HfZrCSe (P-6m2) was studied in HSE06, where its calculated band-gap energy equals 0.00 eV.
LaCeAu2Sb2Bi2 (Pmm2, No. 25) ((1,1) superlattice) was studied in PBEsol+D3(BJ), where its calculated band-gap energy equals 0.00 eV.
Ca4Co3Ir3Pb2 (R-3m, No. 166) ((1,1) superlattice) was studied in r2SCAN, where its calculated band-gap energy equals 0.00 eV.
Within v2-sregTM, LaAgPb (P63mc, No. 186) is found to have a calculated band-gap energy of 0.00 eV.
Sc2TeS (R3m) was studied in LDA, where its calculated band-gap energy equals 0.00 eV.
Within MGGAC, CoPt2NiAl4 (Pmmm, No. 47) is found to have a calculated band-gap energy of 0.00 eV.
Within rev-vdW-DF2, a two-dimensional crystal of WSTe is found to have a calculated band-gap energy of 1.31 eV.
Within SOGGA, VIr3 (Pm-3m) is found to have a calculated band-gap energy of 0.00 eV.
Pt3PdCoNiSi3Ge3 (P1, No. 1) ((2,2) superlattice) was studied in HSE06, where its calculated band-gap energy equals 0.00 eV.
Li2LaYCu4P4 (P-3m1, No. 164) ((1,1) superlattice) was studied in HSE06, where its calculated band-gap energy equals 0.00 eV.
Cs2AuCuTe2 (C2/m) was studied in LDA, where its calculated band-gap energy equals 1.68 eV.
Zr3Ti3Sn2 (P-3m1, No. 164) ((2,2) superlattice) was studied in PBEsol, where its calculated band-gap energy equals 0.00 eV.
Within HSE06, NbMoN2 (P63/mmc, No. 194) is found to have a calculated band-gap energy of 0.00 eV.
full-Heusler Sr2AuBi was studied in HSE06, where its calculated band-gap energy equals 0.62 eV.
clausthalite (lead(II) selenide) was studied in r2SCAN+rVV10, where its calculated band-gap energy equals 0.56 eV. In experiments on PbSe (Fm-3m), the band gap is 0.26 eV (295 K, optical absorption edge).
Within HSE06, In3Ga3P4As2 (C222, No. 21) ((2,2) superlattice) is found to have a calculated band-gap energy of 1.43 eV.